## Ag1 Ga1 Se1 Te1 (P4mm, #99)
MACE-MPA-0 (machine-learned potential) results
lowest zone-center optical phonon frequency (negative if imaginary): -54.73 cm⁻¹

## rocksalt TiC, uniaxial [001] strain of -2%
MACE-MPA-0 (machine-learned potential) results
cell volume per atom: 10.0 Å^3/atom
lab value: unstrained TiC (Fm-3m): volume 10.13 Å³/atom (diffraction)

## Mo2 Te8 Ti1 W1 (Pmm2, #25), +3% biaxial (010) strain at constant perpendicular cell length
rev-vdW-DF2 results
DOS near E_F (about ±0.4 eV): 0.406 states/eV per atom
total energy per atom referenced to zero strain: 18.96 meV atom⁻¹
mean in-plane stress (negative in compression): 3.844 GPa

## cubic PbTiO3, Pmmm initial structure
PBE results
formation energy per atom: -2.25 eV atom⁻¹
lab value: PbTiO3 (P4mm): formation enthalpy -1195 kJ/mol (298 K)